At the DFT-PBEsol level, ordered InP0.25As0.25Sb0.5 (Pmm2, No. 25) (under 1.5 GPa pressure) shows a lowest optical-branch frequency at the BZ center (negative for an imaginary mode) of 29.41 1/cm.

According to DFT-HSE06, ordered Na0.5Li0.5AuPbTe2 (P2, No. 3) ([100] axis strained uniaxially by -1%) has a volume per atom of 31.1 A^3/atom.

At the PET-OMat-S (machine-learned potential) level, ordered Si0.5Ge0.5 (Imm2, No. 44) ((001) in-plane biaxial strain of -2.4%) shows a volume per atom of 22.5 A^3/atom.

According to DD-r²SCANH, Cs3RbAu2P2 (Pm) has a calculated minimum direct band gap of 1.819 eV.

At the PET-MAD-S 1.6 (machine-learned potential) level, zirconium monogermanide (Pnma, No. 62) shows a max. Γ phonon freq. (computed cell) of 237.3 1/cm.

At the DFT-PBEsol level, MgZnIn (P-62m, No. 189) (lattice parameters set to MgZnAl values) shows a phonon-induced electrical resistivity parallel to the basal plane at 300 K of 9.148 μΩ-cm, a c-axis ρ_e-ph at 300 K of 7.955 μΩ-cm, a λ_e-ph of 0.390 and an electronic MFP λ_e (T = 300 K) of 12.86 nm.

According to AM05, ScAuS2 (R-3m, No. 166) has a calculated minimum direct band gap of 1.802 eV.

According to DFT-PBEsol, Ta3Sn (Cmcm) has a volume per atom of 18.4 A^3/atom. Experiment gives Ta3Sn (Pm-3n) a volume of 18.36 Å³/atom (diffraction).

According to DFT-PBEsol, BaSn2O3 (C2/c, No. 15) has a formation energy of -1.87 eV/atom.

At the DFT-HSE06 level, ordered SrCdSi0.5Ge0.5 (P4mm, No. 99) shows a lowest optical-branch frequency at the BZ center (negative for an imaginary mode) of 76.04 1/cm.

According to DFT-PBEsol, CaPtNiSi2 (I-4m2) (remark: without LO-TO splitting) has an ω_max(Γ) of 404 1/cm.

At the DFT-PBEsol level, RbMgAuTe2 (Cmme, No. 67) shows a lowest optical-branch frequency at the BZ center (negative for an imaginary mode) of -26.85 1/cm, an average ε_∞ of 6.106 and a n_∞ (orientational average) of 2.471.

At the DFT-PBEsol level, ordered Ba0.5Sr0.5SnS2 (P2/m, No. 10) shows an electron band mass of 0.26 m₀.

At the DFT-r2SCAN level, ordered ZnS0.4Se0.6 (Imm2, No. 44) shows a cell length a of 3.927 Å, a unit-cell parameter b of 19.64 Å, a cell parameter along the c axis of 5.552 Å, a theoretical density of 4.870 g/cc and a mean distance to the closest neighbouring atom of 2.371 Å.

According to DFT-r2SCAN, Sc2TaTi3Fe6 (I4mm, No. 107) has a volume per atom of 13.6 A^3/atom.

At the r²SCAN+D3(BJ)-ATM level, K2PdSe2 (Cmc21, No. 36) (remark: doubtful: it includes the strain energy of another functional's geometry) shows a formation energy of -1.05 eV/atom.

At the WC level, TiNiB4 (Cmmm, No. 65) (remark: doubtful: it includes the strain energy of another functional's geometry) shows a formation energy of -0.48 eV/atom.

At the TASK level, CaVZnF6 (P312) (on the lattice of SrVZnF6) shows a net magnetization of 0.33 μ_B/atom.

At the DFT-PBEsol level, VS (P-6m2) (on the lattice of TiS) shows a phonon-induced electrical resistivity parallel to the basal plane at 300 K of 29.69 μΩ-cm, a c-axis ρ_e-ph at 300 K of 15.71 μΩ-cm, a λ_e-ph of 0.331 and an electronic MFP λ_e (T = 300 K) of 4.332 nm.

According to DFT-PBEsol, L12 ZrPt3 ((001) in-plane biaxial strain of +0.75%) has a density of states within about 0.2 eV of the Fermi energy of 0.151 states/eV per atom, a mean Fermi speed of 3.924 10⁵ m/s, an E(ε) − E(0) of 2.012 meV atom⁻¹ and an average in-plane normal stress (+ tensile, − compressive) of 2.668 GPa.

At the DFT-HSE06 level, Y5AlN6 (Cmmm, No. 65) shows a calculated E_gap of 1.32 eV.

According to DFT-r2SCAN, CaSbO2Cl (P21/m, No. 11) has a minimum distance from O to its nearest neighbors of 1.961 Å and a d_max from O to its first coordination shell of 2.184 Å.

At the optB88-vdW level, ordered In0.25Ga0.75As0.25Sb0.75 (Cm, No. 8) (remark: doubtful: it includes the strain energy of another functional's geometry) shows a formation energy of 0.06 eV/atom.

At the r²SCAN+rVV10 level, ordered WSe0.25Te1.75 (Cm, No. 8) shows a volume per atom of 25.1 A^3/atom.